DFT results

| crystal | space group | case | method | result | experimental value |
|---|---|---|---|---|---|
| Li₂CsSb | Fm3̄m | - | HSE06 | computed Eg^dir 1.704 eV; harmonic mean of the directional hole effective masses 0.233 m₀ | - |
| MgGeN₂ | P3m1 | uniaxial strain ε = -2% along [0001] | PBE0 | computed Eg^dir 2.184 eV | MgGeN2 (Pna21): band gap 4.28 eV (film, optical transmittance) |
| RbMgBiCl6 | P312 | - | HSE06 | computed Eg^dir 5.092 eV | - |
| ZrZn₂O₄ | Imma | - | PBEsol+U | computed Eg^dir 2.930 eV | - |
| Rb2K2SeS | Pmn21 | - | HSE06 | computed Eg^dir 3.060 eV | - |
| Cd7S2Se2Te3 | R3m | - | HISS+SOC | computed Eg^dir 0.831 eV | - |
| BeCdSeTe | Pmm2 | +0.5% biaxial strain in the (100) plane | LDA | computed Eg^dir 0.769 eV | - |
| Bi4Sb2S3 | P-3m1 | +1.5% biaxial strain in the (0001) plane | DD-r2SCANH | computed Eg^dir 0.819 eV | - |